Calculated properties

| compound | symmetry | case | measured | theory | remark | calculated band gap [eV] |
|---|---|---|---|---|---|---|
| ScBN<sub>2</sub> | P3m1 | - | - | GW (G0W0 from PBE) | - | 2.81 |
| MgNa<sub>2</sub>C<sub>2</sub>O<sub>6</sub> | R-3 | - | - | HSE06+D3(BJ)-ATM | - | 6.45 |
| ZnCdTe<sub>2</sub> | P3m1 | +1.5% biaxial strain in (0001), no Poisson relaxation | - | HSE06@PBE | - | 1.27 |
| CuSiO<sub>3</sub> | Pmn2<sub>1</sub> | pressure: 0.5 GPa | CuSiO3 (dehydrated dioptase, R-3) at ambient pressure: band gap = 3.52 eV (powder, 300 K, UV-VIS reflectance) | r2SCAN+D4 | - | 0.00 |
| CrTiZr<sub>2</sub>N<sub>4</sub> | P2/m | - | - | HSEsol | - | 0.00 |
| MoWN<sub>3</sub>F<sub>3</sub> | Cm | +2.4% (100) biaxial strain | - | PW91 | - | 0.00 |
| Ga<sub>3</sub>In<sub>5</sub>Te<sub>8</sub> | C2 | under +1.5% shear between [100] and [010] | - | HSE06 | - | 0.65 |
| W<sub>3</sub>Ta<sub>3</sub>N<sub>4</sub> | P4mm | - | - | PBE | - | 0.00 |
| Ge<sub>2</sub>Sb<sub>2</sub>Se<sub>2</sub>Te<sub>3</sub> | Cm | uniaxial ε_[100] = +1.5%, ε<sub>⊥</sub> = 0 | - | vdW-DF-cx | doubtful: the gap is so narrow that the bands may be crossed or inverted | 0.09 |
| NbTaLiAgO<sub>6</sub> | R3 | - | - | LDA | - | 1.94 |
| Li<sub>4</sub>CuFeO<sub>4</sub> | P2/m | - | - | r2SCAN+rVV10 | - | 0.00 |
| Al<sub>4</sub>PAs<sub>3</sub> | Amm2 | -2.4% (001) biaxial strain | - | HSE06 | - | 1.83 |
| ZnAg<sub>2</sub>C<sub>4</sub>N<sub>4</sub>S<sub>4</sub> | C2/c | under uniaxial strain of +0.75% in the [100] direction | - | PBEsol | - | 3.03 |
| Zn<sub>5</sub>CdO<sub>6</sub> | Cm | in the unit cell of CoZn<sub>5</sub>O<sub>6</sub> | - | HSE06 | - | 2.13 |
| LuLaMgO<sub>4</sub> | I4mm | - | - | PBEsol+D3 | - | 2.83 |
| W<sub>2</sub>CuCdO<sub>8</sub> | P2 | - | - | PBE+U | - | 1.34 |
| YGdSb<sub>2</sub> | R-3m | - | - | r2SCAN | - | 0.00 |
| ZrHfSi<sub>2</sub>O<sub>8</sub> | I-4m2 | - | - | PBE | - | 4.68 |
| K4PbO4 | P-1 | at 1 GPa | - | PBE | - | 1.77 |
| Fe<sub>3</sub>Mn | Pm-3m | +1.5% (001) biaxial strain | - | r2SCAN | doubtful | 0.00 |
| WSSe | P-6m2 | - | WSSe (P3m1): optical gap = 1.9 eV (film, 1 layer, 0 K, photoluminescence) | GW (G0W0 from PBE) | doubtful | 1.16 |
| Ag<sub>6</sub>Mo | Fm-3m | - | - | PBE | - | 0.00 |
| B<sub>2</sub>S<sub>2</sub>Te | I4<sub>1</sub>md | - | - | GW (G0W0 from PBE) | - | 2.82 |
| NbTaNa<sub>2</sub>O<sub>6</sub> | R3 | - | - | HSE06@PBE | - | 4.51 |
| YHF | F-43m | pressure: 8 GPa | - | r2SCAN | - | 0.00 |
| GaIn<sub>3</sub>Se<sub>3</sub>S | P3m1 | +1% (0001) biaxial strain | - | PBE0@PBE | - | 1.49 |
| Th<sub>2</sub>P<sub>2</sub>SeS | P2<sub>1</sub>/m | - | - | r2SCAN | - | 0.00 |
| SrGeS<sub>2</sub> | Pmc2<sub>1</sub> | - | - | PBE0@PBE | - | 1.86 |
| Cd<sub>2</sub>B<sub>2</sub>O<sub>5</sub> | P-1 | +1.5% (010) biaxial strain | - | HSE06 | - | 4.04 |
| Cs2CdS2O6 | R-3m | - | - | PBE | - | 2.89 |
| TaNb2VO10 | Pm | - | - | PBEsol0 | - | 2.82 |
| matlockite-type BiOCl | - | pressure: 6 GPa | BiOCl (P4/nmm) at ambient pressure: band gap = 3.22 eV | GW (G0W0 from PBE) | - | 3.64 |